First-principles data

trigonal GaB3As3Bi (space group P3m1, no. 156) by B3LYP => calculated smallest direct gap 0.997 eV
NiAs-type IrSn, P = 3 GPa by HSE06 hybrid DFT => lowest optical phonon at the zone centre (negative if imaginary) 111.9 cm⁻¹
trigonal WTiSi3C5 (space group P3m1, no. 156), uniaxial strain ε = -1.6% along [11-20] by r2SCAN+D3(BJ)-ATM+SOC (remark: doubtful: the cells may differ in a second way, such as a distortion that only some of them made, so their differences needn't come from the stated change) => density of states within about 0.2 eV of the Fermi level 0.235 states/eV per atom, energy relative to the unstrained cell 1.417 meV/atom, uniaxial stress, positive in tension -4.641 GPa
VW3 (space group Immm) by DFT (PBEsol) => bulk modulus 293 GPa
NiSnF6 (space group R-3) by r2SCAN+SOC => calculated band gap 2.94 eV
rhombohedral BeZnS2 (space group R3m, no. 160), +1.6% biaxial strain parallel to (0001) by DFT (PBEsol) => calculated smallest direct gap 3.168 eV
orthorhombic TaSi (space group Pnma, no. 62) by r2SCAN meta-GGA => lowest optical phonon at the zone centre (negative if imaginary) 100.6 cm⁻¹
LiIBr2 (space group P63/mmc), +1% uniaxial strain along [1-100] by MACE-MPA-0 (machine-learned potential) => volume 31.1 Å³ per atom
A15 V3Al by DFT-LDA => density of states within about 0.2 eV of the Fermi level 1.882 states/eV per atom, largest spin moment on one atom 0.000 μB
tetragonal Mg3Sc4Hf (space group P4/mmm, no. 123) by rVV10 => density of states within about 0.2 eV of the Fermi level 1.182 states/eV per atom
tetragonal Zr6Ti4AgPd (space group I4/mmm, no. 139) by DFT (PBEsol) => elastic constant C33 134.6 GPa, elastic constant C44 62.81 GPa, Poisson's ratio (Hill average) 0.347, longitudinal speed of sound in a polycrystal 4.894 km/s, transverse speed of sound in a polycrystal 2.368 km/s, elastic Debye temperature 295.9 K
monoclinic SbB3O6 (space group C2, no. 5) by DFT-LDA => energy of formation -2.45 eV per atom
Fr2CuAgTiS4 (space group C222), +2% uniaxial strain along [010], other dimensions held by HSE06 hybrid DFT => calculated smallest direct gap 3.128 eV
cubic Ba2GaTaO6 (space group Fm-3m, no. 225), constrained to the Ba2InTaO6 lattice by HSE06 hybrid DFT => calculated smallest direct gap 4.970 eV
tetragonal Cs2Rb2OAt2 (space group I4/mmm, no. 139) by PET-MAD-S 1.6+D3(BJ) (machine-learned potential) => bulk modulus 10 GPa
BaAg2Zn (space group R-3m) by DFT (PBEsol) => elastic constant C13 23.19 GPa, elastic constant C33 60.86 GPa, elastic constant C44 12.61 GPa, Drude plasma energy (mean over directions) 5.120 eV, Drude plasma energy (in the basal plane) 5.779 eV, Drude plasma energy (along c) 3.442 eV
tetragonal Sr2CaGeO (space group P4/mmm, no. 123) by MACE-MPA-0 (machine-learned potential) (remark: doubtful: the cell and its end members may not have kept one structure) => energy of mixing from Ca3GeO and Sr3GeO in the Pm-3m structure 10.28 meV/atom
stannite Cu2ZnSiTe4 (space group I-42m, no. 121), P = 1.5 GPa by DFT (PBEsol) => calculated band gap 0.24 eV [lab value: Cu2ZnSiTe4 (stannite, I-42m) at ambient pressure: band gap 1.47 eV (300 K, direct)]
rhombohedral LiAgTeBr6 (space group R3, no. 146) by HSE06+D3 => density 4.500 g/cm³, mean distance to the nearest neighbour 2.727 Å, lattice constant a 6.924 Å, lattice constant c 19.25 Å, mean distance from Ag to its 6 nearest neighbours 2.891 Å, mean distance from Li to its 6 nearest neighbours 2.759 Å
monoclinic ordered CuAlSe0.5S1.5 (space group C2, no. 5), uniaxial strain ε = +1% along [010] by HSE06 hybrid DFT => lattice constant a 11.84 Å, lattice constant b 5.460 Å, lattice constant c 5.403 Å, density 3.793 g/cm³, mean distance to the nearest neighbour 2.298 Å, shortest distance from Se to its first shell of neighbours 2.381 Å
A15 Nb3Si (space group Pm-3n, no. 223), uniaxial strain ε = +1% along [110] by DFT-LDA => volume 16.0 Å³ per atom [lab value: unstrained Nb3Si (Pm-3m): volume 18.79 Å³/atom (diffraction)]
cubic PtGeSi (space group F-43m, no. 216) by DFT (PBEsol) (remark: without LO-TO splitting) => top optical phonon 256 cm⁻¹
hexagonal CrB2 (chromium diboride) (space group P63/mmc, no. 194) by HISS => lowest optical phonon at the zone centre (negative if imaginary) 169.6 cm⁻¹
orthorhombic Al2BAs3 (space group Imm2, no. 44), -0.5% biaxial strain parallel to (100) by PET-OMat-S+D3(BJ) (machine-learned potential) => volume 19.3 Å³ per atom